DFT results

Compound	Space group	System	Method	Remark	Result	experiment
AgGaSe₂O₈	C2/m, #12	-2% biaxial strain in the (001) plane	r²SCAN	-	total (electronic + ionic) dielectric constant 8.8	-
VMnAl₂	F-43m, #216	-	r²SCAN	-	lowest optical phonon frequency at Γ (imaginary shown as negative) 215.6 cm-1	-
Zr3Si4C7	R3m	-	PBEsol	-	electron effective mass m* 0.52 m_0	-
SbAlF₆	R-3, #148	-	HSE06	-	elastic stiffness c33 55.04 GPa; elastic stiffness c44 33.36 GPa; isotropic Poisson ratio (VRH) 0.004; polycrystalline longitudinal elastic wave velocity vl 3.515 km s⁻¹; transverse elastic wave velocity in the polycrystal 2.480 km s⁻¹; θD from the mean sound velocity 324.4 K	-
Ba₅Bi₂OS	P4/mmm, #123	-	PBEsol	-	elastic stiffness c13 20.37 GPa; elastic stiffness c33 70.31 GPa; elastic stiffness c44 17.59 GPa; isotropic Poisson ratio (VRH) 0.258; polycrystalline longitudinal elastic wave velocity vl 3.314 km s⁻¹; transverse elastic wave velocity in the polycrystal 1.894 km s⁻¹	-
MoAuZn	P4mm, #99	-	PBEsol	-	elastic stiffness c33 216.0 GPa; elastic stiffness c44 74.96 GPa; isotropically averaged Drude plasma energy 5.657 eV; intraband plasma frequency ωp (E ∥ ab) 6.107 eV; ωp ∥ c 4.629 eV; direction-averaged resistivity scaling figure of merit (ρ0λ) 9.374 10⁻¹⁶ Ω m²	-
NaRhTe₂	P-3m1, #164	-	LAK	-	calculated E_gap 0.56 eV	-
Cd3ZnO4	Pm	-	PBEsol	-	formation energy -1.11 eV per atom	-
CuNiSn₄	R-3m, #166	-	PET-OMat-S (machine-learned potential)	-	B0 70 GPa	-
HfCu3	Pm-3m	on the lattice of VCu3	rVV10	-	lowest optical phonon frequency at Γ (imaginary shown as negative) 101.7 cm-1	-
ordered CsCd₀.₅Zn₀.₅P	P-6m2, #187	-	N12-SX	-	calculated direct gap Eg,dir 0.941 eV	-
MgCd2Zn3Te6	P3m1	-	PBEsol	-	lowest optical phonon frequency at Γ (imaginary shown as negative) 20.03 cm-1	-
PdAu₂AgIn	P3m1, #156	-	PBEsol	-	formation energy -0.11 eV per atom	-
Cs₂CdSnI₆	Fm-3m, #225	-	PBEsol	-	average electronic part of the relative permittivity 6.717; long-wavelength index of refraction (isotropic average) 2.592; ne − no 0.000	-
ordered PbS₀.₂₅Te₀.₇₅	C2/m, #12	-0.75% uniaxial strain along [010]	r²SCAN	-	distance from lead to the furthest atom in its first coordination sphere 3.265 Å; mean strain normal to the load axis 0.239 %	-
ordered AgInSe₀.₅S₁.₅	C2, #5	+1% biaxial strain in the (001) plane	PBEsol	-	average volume per atom 24.8 A^3/atom	-
V₂Mn₃Al	Cmmm, #65	+1.6% uniaxial strain along [100]	r²SCAN	doubtful; without LO-TO splitting	highest-frequency Γ mode without LO–TO splitting 346 cm-1	-
GaAl₂P₂As	P3m1, #156	at 0.5 GPa	PBEsol	-	lowest optical phonon frequency at Γ (imaginary shown as negative) 65.92 cm-1; mean phonon thermal conductivity κph at a temperature of 300 K 38.64 W m⁻¹ K⁻¹; κL perpendicular to c at 300 K 42.95 W m⁻¹ K⁻¹; c-axis lattice thermal conductivity at 300 K 30.02 W m⁻¹ K⁻¹; lattice thermal conductivity (κxx + κyy + κzz)/3 at 300 K with one isotope per element 39.18 W m⁻¹ K⁻¹	-
ordered Sc₀.₅In₀.₅ZrN₂	Cmmm, #65	-	rMS-RPBEl	-	average volume per atom 12.2 A^3/atom	-
SrMgZn₄	P6/mmm, #191	-	PBEsol	without LO-TO splitting	highest-frequency Γ mode without LO–TO splitting 235 cm-1	-
KAg₂SbSe₄	I-42m, #121	+0.5% biaxial strain in the (100) plane	r²SCAN	without LO-TO splitting	highest-frequency Γ mode without LO–TO splitting 247 cm-1	-
La₄Ti₃O₁₂	R-3, #148	+1.2% biaxial strain in the (11-20) plane	r²SCAN	-	calculated E_gap 3.42 eV	unstrained La4Ti3O12 (R-3): band gap = 3.9 eV (powder, diffuse reflectance)
NbRh4Al5	P4/mmm	-	HSE06	-	formation energy -1.16 eV per atom	-
Pd₅AgS	P4/mmm, #123	-	HSE06	-	average volume per atom 15.4 A^3/atom	-
β-BeO	-	+2.4% biaxial strain in the (100) plane	PET-OMat-S+D3(BJ) (machine-learned potential)	-	average volume per atom 7.4 A^3/atom	unstrained BeO (P42/mnm): volume = 6.97 Å³/atom (diffraction)
BiP₃S₆	P2₁/m, #11	-	HSE06+D3(BJ)	-	calculated E_gap 0.95 eV	-
Ba₅V₄O₁₅	P-3m1, #164	-	r²SCAN	without LO-TO splitting	highest-frequency Γ mode without LO–TO splitting 882 cm-1	-
Hf2Zr3In	P4/mmm	-	rVV10	-	density of states N(E) averaged over approximately EF ± 0.2 eV 1.272 states/eV per atom	-
ordered Si₀.₅Ge₀.₃Sn₀.₂	R3m, #160	-	PBEsol	-	formation energy 0.09 eV per atom	-
Sc2ZrTiAg8	I4/mmm	-	HSEsol	-	calculated E_gap 0.00 eV	-
SrZn₃Al₄	P4/mmm, #123	-	PET-MAD-S 1.6 (machine-learned potential)	without LO-TO splitting	highest-frequency Γ mode without LO–TO splitting 283 cm-1	-
Zr3NiO	Cmcm	-0.75% biaxial strain in the (010) plane	optB88-vdW	-	density of states N(E) averaged over approximately EF ± 0.2 eV 0.706 states/eV per atom	-